DFT-PBEsol gives In_{Ga} (site 1 of 3) in Ga3As2Sb [P21] (substitution level 1/12) a cell length a of 4.120 angstrom, a unit-cell edge length b of 6.803 angstrom, a unit-cell edge length c of 10.90 angstrom, an average distance from the dopant site to its 4 nearest neighbors of 2.617 angstrom and a change in cell volume per atom of 1.869 %.
DFT-r2SCAN gives Ru substituting for In in zinc-blende InSb [F-43m] (1 in 16) a cell length a of 6.513 angstrom, an average distance from the dopant site to its 4 nearest neighbors of 2.565 angstrom and a change in cell volume per atom of -2.018 %.
DFT-r2SCAN predicts that Hf3Mn2Ag [P4/mmm] has a cell length a of 3.154 angstrom and a unit-cell edge length c of 10.20 angstrom.
DFT-PBEsol predicts that As_{Sn} (4-fold site) in Sr2Mg4Sn3Ge [C222] (substitution level 1/9) has a cell length a of 6.647 angstrom, a unit-cell edge length b of 6.642 angstrom, a unit-cell edge length c of 11.81 angstrom, an average distance from the dopant site to its 4 nearest neighbors of 2.657 angstrom and a change in cell volume per atom of -1.113 %.
DFT-PBEsol predicts that Cs_{Ba} in BaNiO3 [P63mc] (substitution level 1/6) has a cell length a of 5.651 angstrom, a unit-cell edge length c of 4.801 angstrom, an average distance from the dopant site to its 18 nearest neighbors of 3.171 angstrom and a change in cell volume per atom of 2.518 %.
DFT-r2SCAN gives Au_{Ir} in ZrTaIr2 [P4/mmm] (substitution level 1/16) a cell length a of 2.984 angstrom, a unit-cell edge length c of 7.577 angstrom, an average distance from the dopant site to its 12 nearest neighbors of 2.916 angstrom and a change in cell volume per atom of 0.357 %.
DFT-r2SCAN predicts that Mg2MnAu9 [P4/mmm] has a cell length a of 4.093 angstrom and a unit-cell edge length c of 12.34 angstrom.
DFT-r2SCAN predicts that Y2ZnGa3 [P3m1] has a cell length a of 4.335 angstrom and a unit-cell edge length c of 7.421 angstrom.
DFT-PBEsol gives Zr_{In} (6-fold site) in In3S4 [I41/amd] (substitution level 1/12) a cell length a of 7.747 angstrom, a unit-cell edge length c of 11.05 angstrom, an average distance from the dopant site to its 6 nearest neighbors of 2.574 angstrom and a change in cell volume per atom of 0.050 %.
DFT-r2SCAN predicts that Zn8S3Te5 [Pm] has a cell length a of 9.845 angstrom, a unit-cell edge length b of 4.135 angstrom and a unit-cell edge length c of 9.854 angstrom.
DFT-PBEsol gives a (001) film of Tl2ZrBr6 (about 12 Å thick (on the ordered crystal's own axes)) a cell length a of 7.329 angstrom, a unit-cell edge length b of 12.71 angstrom, an average nearest-neighbor distance ⟨dNN⟩ of 2.748 angstrom and a distance between the outermost atomic planes of 10.13 angstrom.
DFT-r2SCAN gives Cr substituting for V in Ta2VSi2 [P4/mbm] (1 in 6) (remark: doubtful: the cells may be in different spin or electronic states, so their differences needn't come from the stated change) a cell length a of 6.479 angstrom, a unit-cell edge length c of 3.541 angstrom, an average distance from the dopant site to its 4 nearest neighbors of 2.529 angstrom and a change in cell volume per atom of 0.241 %.
DFT-r2SCAN predicts that In_{Zn} in stannite-type Cu2ZnGeS4 (substitution level 1/5) has a cell length a of 5.338 angstrom, a unit-cell edge length c of 10.63 angstrom, an average distance from the dopant site to its 4 nearest neighbors of 2.496 angstrom and a change in cell volume per atom of 2.278 %.
DFT-r2SCAN gives Rb2TcCl2Br4 [I4/mmm] a cell length a of 7.305 angstrom, a unit-cell edge length c of 10.17 angstrom, a theoretical density of 4.035 g/cm³, an average nearest-neighbor distance ⟨dNN⟩ of 2.702 angstrom and a min. internuclear distance of 2.345 angstrom.
DFT-r2SCAN predicts that OsSi2 [Cmce] has a cell length a of 10.17 angstrom, a unit-cell edge length b of 8.107 angstrom and a unit-cell edge length c of 8.222 angstrom. In the lab, OsSi2 (Cmce) shows a = 10.15, b = 8.117, c = 8.223 Å (on the paper's own axes).
DFT-r2SCAN predicts that Ba2ZnAl [R3m] has a cell length a of 4.546 angstrom, a unit-cell edge length c of 27.58 angstrom, a theoretical density of 3.704 g/cm³, an average nearest-neighbor distance ⟨dNN⟩ of 3.079 angstrom and a min. internuclear distance of 2.625 angstrom.
DFT-r2SCAN predicts that Sc2Ni3Sn2 [R3m] has a cell length a of 4.362 angstrom and a unit-cell edge length c of 21.29 angstrom.
DFT-PBEsol gives Br_{O} (next to 1 Nb) in tetragonal KNbO3 (substitution level 1/18) a cell length a of 3.952 angstrom, a unit-cell edge length c of 4.379 angstrom, an avg. dopant–NN distance of 2.643 angstrom and a change in cell volume per atom of 6.741 %.
r2SCAN+D3(BJ) predicts that S_{N} (site 1 of 2) in CoN2O2I [Pnma] (substitution level 1/16) has a cell length a of 10.44 angstrom, a unit-cell edge length b of 3.842 angstrom, a unit-cell edge length c of 12.48 angstrom, an avg. dopant–NN distance of 1.475 angstrom and a change in cell volume per atom of 1.081 %.
DFT-r2SCAN gives Pb substituting for Al in Cr3Al [Pm-3n] (1 in 8) a cell length a of 4.599 angstrom, an average distance from the dopant site to its 12 nearest neighbors of 2.664 angstrom and a change in cell volume per atom of 2.428 %.
DFT-r2SCAN predicts that Sr2Ni2GeSi [P4mm] has a cell length a of 4.054 angstrom, a unit-cell edge length c of 8.769 angstrom, a theoretical density of 4.532 g/cm³, an average nearest-neighbor distance ⟨dNN⟩ of 2.607 angstrom and an average distance from Ni to its 4 nearest neighbors of 2.317 angstrom.
DFT-PBEsol gives Au_{Fe} in Fe4PtPd [F-43m] (3.12% Au doping) a cell length a of 6.690 angstrom, an average distance from the dopant site to its 6 nearest neighbors of 2.457 angstrom and a change in cell volume per atom of 1.578 %.
r2SCAN+D3(BJ) gives Al_{In} in InGa5S6 [P3m1] (substitution level 1/4) a cell length a of 3.620 angstrom, a unit-cell edge length c of 23.44 angstrom, an average distance from the dopant site to its 4 nearest neighbors of 2.336 angstrom and a change in cell volume per atom of -0.804 %.
DFT-PBEsol predicts that K2PtBr4 [P4/mmm] has a cell length a of 7.313 angstrom, a theoretical density of 4.243 g/cm³, an average nearest-neighbor distance ⟨dNN⟩ of 2.703 angstrom and an average distance between each Br atom and its closest neighbour of 2.433 angstrom. In the lab, it shows a = 7.35, c = 4.326 Å (cell quoted from ICSD 6063).
DFT-r2SCAN predicts that Ca2Cu3ZnGa4 [P-4m2] has a cell length a of 4.171 angstrom and a unit-cell edge length c of 10.18 angstrom.
DFT-r2SCAN gives Ga3BP2Sb2 [Cm] a cell length a of 6.816 angstrom, a unit-cell edge length b of 3.936 angstrom, a unit-cell edge length c of 13.19 angstrom, a theoretical density of 5.008 g/cm³, an average nearest-neighbor distance ⟨dNN⟩ of 2.291 angstrom and an average distance from B to its 4 nearest neighbors of 2.286 angstrom.
DFT-r2SCAN predicts that KLi6BiO6 [R-3m] has a cell length a of 8.394 angstrom and a unit-cell edge length c of 7.285 angstrom. When it is measured, a = 8.416, c = 7.294 Å (293 K, diffraction).
DFT-r2SCAN gives C_{Ga} (5-fold site) in Ga2GeO5 [Pnnm] (substitution level 1/8) a cell length a of 8.020 angstrom, a unit-cell edge length b of 8.530 angstrom, a unit-cell edge length c of 5.848 angstrom and a change in cell volume per atom of 1.333 %.
DFT-r2SCAN gives Mg_{Cd} in chalcopyrite CdSnAs2 (substitution level 1/8) a cell length a of 6.143 angstrom, a unit-cell edge length c of 11.99 angstrom, an average distance from the dopant site to its 4 nearest neighbors of 2.624 angstrom and a change in cell volume per atom of -0.415 %.
DFT-HSE06 predicts that HgZn2SSe2 [Cm] has a cell length a of 13.51 angstrom, a unit-cell edge length b of 4.051 angstrom, a unit-cell edge length c of 5.781 angstrom, a theoretical density of 6.041 g/cm³, an average nearest-neighbor distance ⟨dNN⟩ of 2.431 angstrom and a β angle of the conventional unit cell of 115.1 degrees.
DFT-PBEsol gives InGa6Sb7 [P1] a cell length a of 6.170 angstrom, a unit-cell edge length b of 7.559 angstrom and a unit-cell edge length c of 9.755 angstrom.
DFT-r2SCAN predicts that K2ThF6 [P-62m] has a cell length a of 6.561 angstrom and a unit-cell edge length c of 3.818 angstrom. As measured, K2ThF6 (P-62m) has a = 6.565, c = 3.815 Å (β1, hexagonal).